crystal  space group  case  theory  remark  computed VBM–CBM gap [eV]  expt.
NiAg2Cu4  R3m  -  GGA-PBEsol  -  0.00  -
Hg4SSe3  Amm2  -  SCAN+rVV10  -  0.00  -
Hf3Zr3GaBi2  P-62m  (10-10) surface plane, 6.6 Å thick film  HSE06 hybrid DFT  -  0.00  -
Mn2Rh3Si  Cmmm  (010) surface plane, 18.9 Å thick film  HSE06 hybrid DFT  -  0.00  -
Cu2GeSe3  Cmc21  -  r2SCAN meta-GGA  -  0.15  Cu2GeSe3 (Imm2): band gap = 0.8 eV
CuMoO4-III  P-1  (001) surface, 5.8 Å film  GGA-PBEsol  not the ground state  0.00  -
Zr3N4  R-3m  (11-20) surface plane, 3.4 Å thick film  GGA-PBEsol  -  1.11  bulk Zr3N4 (phase not stated): band gap = 2.2 eV (approximate value)
CoNi2Al2  -  (001) film, about 7 Å thick (on the ordered crystal's own axes), with Ag for the outermost Ni  HSE12s  -  0.00  -
Sr2Cu2ZnO2Se2  I4/mmm  -  HSE06 hybrid DFT  -  1.89  band gap = 2.16 eV (powder, diffuse reflectance)
MoCo3Si5  P3m1  (11-20) surface plane, 5.7 Å thick film  DFT-LDA  -  0.00  -
Sr4Rh2Au2CN  I4/mmm  -  r2SCAN meta-GGA  -  0.00  -
SnGeSe2  P2_1/m  2D sheet, 1L nanosheet  HSE06 hybrid DFT  -  1.65  -
IrNiSi  F-43m  (110) surface plane, 15.4 Å thick film  HSE06 hybrid DFT  -  0.00  -
MgNi2Al  Fm-3m  (110) surface plane, 4.1 Å thick film  PBEsol+DMFT  -  0.00  -
Hg2Zn3S4Se  Cm  (010) surface plane, 3.9 Å thick film  r2SCAN+D4  -  2.30  -
YAgS2  -  film, in (001) orientation,, thickness: approx. 12 Å, indexing: ordered cell  OFR2  -  1.97  -
NbW3Mo2  Imma  (110) surface plane, 6.1 Å thick film  HSE06 hybrid DFT  -  0.00  -
BaIr4Ge6  I-42m  (001) surface, 4.5 Å film  HSE12  -  0.00  -
Au4InSnSb2  I4/mmm  (100) surface plane, 8.5 Å thick film  r2SCAN meta-GGA  -  0.00  -
Sc2Co2Si  C2/c  (010) surface plane, 10.0 Å thick film  r2SCAN meta-GGA  -  0.00  -
TiIr  -  film, in (010) orientation,, approximately 8 Å in thickness, {110}-oriented in the parent tetragonal frame, cobalt in place of the outermost iridium  HSE06 hybrid DFT  -  0.00  -
AgCd2AlS4  I-42m  -  HSE06 hybrid DFT  -  2.48  -
Cs5AuBr4  I4/mmm  -  HSE12  -  3.47  -
Pt3SSe3Te2  Cm  (010) surface plane, 3.9 Å thick film  HSE06 hybrid DFT  -  1.12  -